First-principles data

formula; space group; system; expt.; functional; result
Zn2SnSiO6; R3; +2% biaxial strain in the (0001) plane; -; DFT-PBE; "lattice constant a 5.237 Å; lattice constant c 13.84 Å; density 5.661 g/cm³; mean distance to the nearest neighbour 1.907 Å; shortest distance from Si to its first shell of neighbours 1.803 Å; longest distance from Si to its first shell of neighbours 1.895 Å"
AlB₅N₆; P6̄m2; -; -; PBE+D3(BJ); "lattice constant a 2.644 Å; lattice constant c 19.66 Å; density 2.302 g/cm³; mean distance to the nearest neighbour 1.527 Å"
1T'-MoTe₂; -; -; a = 6.32, b = 3.469, c = 13.86 Å (1T' monoclinic, single crystal, 300 K, single-crystal X-ray diffraction, on the paper's own axes), density 7.67 g/cm³ (β, monoclinic); r2SCAN+D3(BJ); "lattice constant a 6.328 Å; lattice constant b 3.502 Å; lattice constant c 13.91 Å; density 7.577 g/cm³; mean distance to the nearest neighbour 2.733 Å; β of the conventional cell 92.85 °"
Cu₃CsO₂; P3̄m1; -; a = 5.25, c = 5.442 Å (diffraction); DFT-PBE; "lattice constant a 5.213 Å; density 4.373 g/cm³; mean distance to the nearest neighbour 2.133 Å"